Calculated properties

| compound | space group | system | method | remark | result | experiment |
|---|---|---|---|---|---|---|
| cubic Cs2AgBiBr6 | - | under biaxial strain of +3% in the (111) plane, other dimensions fixed | HSE06@PBE | - | calculated direct gap Eg,dir 3.168 eV | Cs2AgBiBr6 (Fm-3m): smallest direct gap = 2.5 eV (film, optical absorption) |
| Sc5InN6 | #123 | - | PBEsol0 | - | calculated direct gap Eg,dir 1.789 eV | - |
| tetragonal SrZrO3 | I4/mcm | - | optB88-vdW | - | calculated direct gap Eg,dir 3.706 eV | - |
| C16H14IN3S2 | #1 | under 3 GPa pressure | B1WC | - | calculated direct gap Eg,dir 3.625 eV | - |
| BeZnHg3Te5 | Pm | -1% biaxial strain in the (001) plane | GW (G0W0@r2SCAN) | - | calculated direct gap Eg,dir 0.738 eV | - |
| Rb2CsNbO4 | #121 | shear strain of +4.5% between the [001] and [100] directions | GW (G0W0@HSE06) | - | calculated direct gap Eg,dir 5.655 eV | - |
| SnPtS3Se | #6 | - | GW (G0W0@HSE06) | - | calculated direct gap Eg,dir 2.347 eV; median optical transition energy E_med 5.006 eV | - |
| BaCu2O2 | I41/amd | -3% biaxial strain in the (110) plane | hybrid DFT (HSE06) | - | calculated direct gap Eg,dir 2.355 eV; average in-plane normal stress (+ tensile, − compressive) -3.236 GPa | - |
| MgRh2S4 | #227 | keeping the MnRh2S4 lattice | evGW0@r2SCAN | - | calculated direct gap Eg,dir 1.644 eV | - |
| Na4AuI2Cl | #2 | - | hybrid DFT (HSE06) | - | calculated direct gap Eg,dir 2.756 eV | - |
| SrMgBi4O8 | Cm | - | r2SCAN+D3(BJ) | - | calculated direct gap Eg,dir 2.470 eV | - |
| orthorhombic Ba2In2O5 | - | +2% uniaxial deformation along [010] | DSH | - | calculated direct gap Eg,dir 3.123 eV | Ba2In2O5 (Ima2): optical gap = 2.94 eV (at an unstated temperature, by diffuse reflectance spectroscopy, on a polycrystal) |
| C26H12Te8 | P-1 | - | HSE06+D3(BJ) | - | calculated direct gap Eg,dir 1.891 eV | - |
| MnSe | P-3m1 | -2% biaxial strain in the (0001) plane | rev-vdW-DF2 | - | calculated direct gap Eg,dir 0.818 eV | MnSe (F-43m): band gap = 3.4 eV (film) |
| PbCd2ZnSe4 | #8 | under biaxial strain of +1.6% in the (010) plane | DFT (PBEsol) | doubtful: the gap is so narrow that the bands may be crossed or inverted | calculated direct gap Eg,dir 0.860 eV | - |
| Hf4TiS5Se5 | #156 | under biaxial strain of +2% in the (0001) plane | r2SCAN+rVV10 | - | calculated direct gap Eg,dir 0.376 eV | - |
| ZrS3 | P21/m | +4.5% shear strain between [001] and [010] | DD-RSH-CAM | - | calculated direct gap Eg,dir 2.210 eV | unstrained ZrS3 (ZrSe3 type, P21/m): smallest direct gap = 2.57 eV (single crystal, E perpendicular to b, optical absorption) |
| Li12As2BiP | #44 | -3.6% uniaxial deformation along [010] | PBE0-1/3 | - | calculated direct gap Eg,dir 3.059 eV | - |
| NaScS2 | #166 | - | DD-r2SCANH | - | calculated direct gap Eg,dir 4.022 eV | - |
| WMo2Se4Te2 | P-6m2 | - | DFT (r2SCAN) | - | calculated direct gap Eg,dir 0.550 eV | - |
| C28H14I2N4 | P-1 | - | M06-SX | - | calculated direct gap Eg,dir 0.504 eV | - |
| beta′-MoO3 | P21/c | - | DFT (LDA) | - | calculated direct gap Eg,dir 1.489 eV | MoO3 (orthorhombic alpha-MoO3, Pnma): smallest direct gap = 3.2 eV (nanostructure, diffuse reflectance spectroscopy) |
| Pb3Cd2S2Te3 | #8 | - | hybrid DFT (HSE06) | - | calculated direct gap Eg,dir 1.426 eV | - |
| HfSn4Se10 | #164 | under biaxial strain of +1.5% in the (0001) plane, other dimensions fixed | HSE06@PBE | - | calculated direct gap Eg,dir 1.623 eV | - |
| Ta2SnO6 | #12 | - | WC | - | calculated direct gap Eg,dir 2.655 eV | - |
| wurtz-stannite AgCd2GaS4 | - | under biaxial strain of -4.5% in the (001) plane, other dimensions fixed | DD-RSH-CAM | - | calculated direct gap Eg,dir 2.748 eV | unstrained AgCd2GaS4 (orthorhombic, Pmn21): optical gap = 2.15 eV (300 K) |
| Cs4ZnCdSb2H2 | Pm | +0.5% uniaxial strain along [001] | DFT (PBEsol) | - | calculated direct gap Eg,dir 1.284 eV | - |
| Ga3Al4P6N | #160 | - | hybrid DFT (HSE06) | - | calculated direct gap Eg,dir 0.661 eV | - |
| C18H10Cl2O2S2 | #2 | under 1 GPa pressure | TASK | - | calculated direct gap Eg,dir 1.574 eV | C18H10Cl2O2S2 (P-1) at ambient pressure: optical gap = 2.08 eV (295 K, optical spectroscopy) |
| HfZr2SiC4 | #156 | - | hybrid DFT (HSE06) | - | calculated direct gap Eg,dir 1.980 eV | - |
| Ba5N2SeS | #8 | keeping the Sr5N2SeS lattice | DFT (r2SCAN) | - | calculated direct gap Eg,dir 1.098 eV | - |
| Zr4Fe2Pt2SbAs3 | #5 | - | DFT (r2SCAN) | - | calculated direct gap Eg,dir 1.201 eV | - |